Calculations on TeBr2 (space group P42/mnm) with r2SCAN+D3(BJ) yield a calculated direct gap E_g,dir of 1.004 eV.

With vdW-DF-cx, we obtain for a 2D sheet of GaSBr an ionization energy of 6.20 eV.

Calculations on Al3GaZn2O8 (space group No. 8) with SevenNet-0 (machine-learned potential) yield an atomic volume of 10.3 Å3/atom.

In the lab, WP2 (Cmc21) shows a volume of 14.64 Å³/atom (diffraction). Calculations on beta-WP2 with MACE-MPA-0 (machine-learned potential) yield an atomic volume of 14.6 Å3/atom.

Experimentally, LaLuO3 (perovskite, Pnma) has an optical gap of 5.6 eV. Calculations on LaLuO3 (space group P21/m) with HSE06@PBE yield a calculated energy gap of 5.86 eV.

Calculations on Zr2Rh4AlSb (space group R-3m) with WC yield a calculated energy gap of 0.00 eV.

Calculations on Pb2SeTe (space group No. 166) with MS2 yield an atomic volume of 30.9 Å3/atom.

Calculations on MnSrO3 (space group No. 20) (+3% biaxial strain in the (001) plane, other dimensions held) with PBEsol (remark: not the ground state) yield a net magnetic moment μ of 0.60 Bohr magnetons per atom.

With LDA, we obtain for Sc2GaN3 (space group No. 156) a calculated direct gap E_g,dir of 2.043 eV.

With PBE+U, we obtain for MnO2 (space group No. 102) (remark: doubtful) an electron effective mass of 0.61 m_0.

With MACE-MPA-0 (machine-learned potential), we obtain for CuGdSrO4 (space group No. 107) a G_Hill of 61.46 GPa, a polycrystalline Young's modulus (Hill) of 159.8 GPa, an elastic stiffness coefficient c11 of 216.4 GPa, an elastic stiffness coefficient c12 of 56.52 GPa, an elastic stiffness coefficient c13 of 112.1 GPa and an elastic stiffness coefficient c33 of 218.9 GPa.

With GFN1-xTB (tight binding), we obtain for SnSi3Ge4 (space group No. 38) (+1.2% biaxial strain in the (010) plane) a strain energy per atom of 2.721 meV atom⁻¹ and an average in-plane normal stress (+ tensile, − compressive) of 1.504 GPa.